DFT results

DFT (LDA) gives a sheet of Ca2PbBr6 in C2/m (1 layer) (remark: doubtful: it includes the strain energy of another functional's geometry) a formation energy per atom of -1.95 eV/atom.
DFT-r2SCAN gives kagome FeGe a near-Fermi-level density of states (DOS, window half-width ≈ 0.4 eV) of 0.567 states/eV per atom, a spin polarization near the Fermi level of -6.30 % and a maximum local spin moment of 2.146 μB. In experiments on it, the ordered moment is 1.5 μB (B35-type hexagonal kagome (CoSn type), single crystal, for Fe, neutron scattering).